According to HISS, AgMgNiSc (#216) has a calculated band gap of 0.00 eV. At the HISS level, α-KrF2 (I4/mmm) (at 2 GPa) shows a calculated band gap of 6.18 eV. According to HSE, IrNbZn (#63) has a calculated band gap of 0.00 eV. According to GGA-PBEsol, Na2TaNb5O16 (P1) (remark: doubtful: the cell isn't fully relaxed) has a calculated band gap of 2.95 eV. According to OFR2, CaO4Sr3 (#221) has a calculated band gap of 3.36 eV. According to PBEsol+D3(BJ), KLiNaP (#160) (remark: doubtful: the gap is so narrow that the bands may be crossed or inverted) has a calculated band gap of 0.12 eV. At the GGA-PBEsol level, ruthenium diboride (#59) (-0.5% biaxial strain in the (010) plane) shows a calculated band gap of 0.00 eV. Experimentally, unstrained RuB2 (Pmmn) has a band gap of 0 eV (a metal, no gap). According to HISS, BiCd2O6Sb (#148) has a calculated band gap of 3.46 eV. At the HSE level, Cu2SSeSnTe (#4) shows a calculated band gap of 0.44 eV. According to HSE, BaO8P2Zr (#164) (remark: doubtful: two programs disagree under PBEsol) has a calculated band gap of 5.77 eV. According to TM, SrYO4 (Cm) (remark: doubtful: a missing or small moment may come from starting with too little spin, or none) has a calculated band gap of 0.00 eV. According to HSE, zinc blende aluminum monophosphide has a calculated band gap of 2.31 eV. When it is measured, the band gap is 2.43 eV. At the HSE level, IrNi2Sr2 (#71) shows a calculated band gap of 0.00 eV. According to B3PW91, wurtzite cadmium(II) selenide (#186) (-0.8% biaxial strain in the (11-20) plane) has a calculated band gap of 1.66 eV. In experiments on unstrained CdSe (wurtzite, P63mc), the band gap is 1.73 eV. At the vdW-DF-cx level, AsCu2PPt2S4 (#8) shows a calculated band gap of 0.00 eV. According to r²SCAN, In2MgO6Sn (#146) (-0.5% uniaxial strain along [1-100]) has a calculated band gap of 2.51 eV.